DFT results

optB88-vdW run on AlIn₃P₄ in R3m, #160, under +1.5% shear between [112̄0] and [0001] finished: theoretical band gap = 1.15 eV [lab value: AlIn3P4 (alloy, P63mc): band gap = 2.05 eV (nanostructure, 300 K, cathodoluminescence)]
PET-MAD-S 1.6 (machine-learned potential) run on BiBa₂Na₂Sb in P4̄m2, #115 finished: shear modulus (Hill average) = 9.84 GPa, Young's modulus (Hill average) = 25.69 GPa, elastic constant C11 = 34.44 GPa, elastic constant C12 = 19.20 GPa, elastic constant C13 = 12.41 GPa, elastic constant C33 = 41.25 GPa
HSE06+D3(BJ) run on SnHf₂STe₅ in Cm, #8 finished: theoretical band gap = 0.00 eV
AM05 run on Ba₅Sb₂OS in P4/mmm, #123 finished: volume = 36.0 Å³ per atom
SevenNet-0 (machine-learned potential) run on Mg5InZn in P4/mmm finished: bulk modulus = 38 GPa
HSE06+D3(BJ) run on Sb₂AsS₂ in C2/m, #12, at p = 2 GPa finished: theoretical smallest direct gap = 0.406 eV
DFT (r2SCAN) run on VInSe₂ in P6̄m2, #187, under +2.25% shear between [0001] and [11̄00] finished: lowest optical phonon at the zone centre (negative if imaginary) = 22.68 cm⁻¹
hybrid DFT (HSE06) run on ZnMgSe₂ in P3m1, #156, at p = 4.5 GPa finished: theoretical band gap = 3.04 eV
DFT (r2SCAN) run on Sc2InAlN4 in R3m finished: volume = 11.0 Å³ per atom
PBEsol+DMFT run on Sn₂Ru₃CoMn₂ in Fmmm, #69 finished: theoretical band gap = 0.00 eV
PBEsol+D3(BJ) run on Al₂C in P6₃/mmc, #194 finished: energy of formation = 0.01 eV per atom
optB88-vdW run on MoVP₂ in P3̄m1, #164 finished: volume = 14.1 Å³ per atom
DFT (PBEsol) run on Rb2KNaAu4Se2S2 in Imm2 finished: energy of formation = -0.65 eV per atom
DFT (PBEsol) run on B₇P₂As₃Sb₂ in R3m, #160 (remark: doubtful) finished: lattice thermal conductivity along the c axis at 300 K = 51.04 W/(m K)
DFT (r2SCAN) run on Mo₃Nb₂ in R3̄m, #166 (remark: without LO-TO splitting) finished: top optical phonon = 245 cm⁻¹
DFT (r2SCAN) run on MgSbO₃ in R3̄, #148 finished: density = 5.234 g/cm³, mean distance to the nearest neighbour = 2.034 Å, lattice constant a = 5.461 Å, lattice constant c = 14.30 Å, mean distance from the Sb site to its 6 nearest neighbours = 2.148 Å